DFT results

formula, symmetry, system, functional, result, experiment
TiSi5C5Sn, Pm, -, DFT (PBEsol), calculated band gap 0.00 eV, -
AlCuO2, P6_3/mmc, on the lattice of ScCuO2, DFT (PBE), static dielectric constant 21.4, "unstrained AlCuO2 (R-3m): static permittivity 5.5 (single crystal, along c, polarized infrared reflectance)"
Sr3Ti2HfO9, P4/mmm, +2.25% biaxial strain in the (001) plane, DFT (PBE), strain normal to the (001) plane -1.102 %, -
α-AgF2, -, -1% uniaxial strain along [100], r2SCAN+D3(BJ), longest distance from F to its first shell of neighbours 2.092 Å; mean transverse strain 0.439 %, -